- ThNCl (space group P4/nmm): r2SCAN calculated bandgap energy 2.82 eV; vs observed: band gap = 3.79 eV (UV-vis diffuse reflectance)